First-principles data

compound; space group; case; theory; mean atomic volume [A^3/atom]; expt.
Sc₂InN₃; P-3m1; -; SevenNet-0 (machine-learned potential); 11.9; -
Rb2WCl6; Fm-3m; -; PET-OMat-S (machine-learned potential); 30.1; volume 27.42 Å³/atom (293 K, diffraction)
HfZrTiSiO8; P2; -1% biaxial strain in the (100) plane; r²SCAN; 11.8; -
RuTl2; I41/amd; -; PET-OMat-S (machine-learned potential); 25.0; -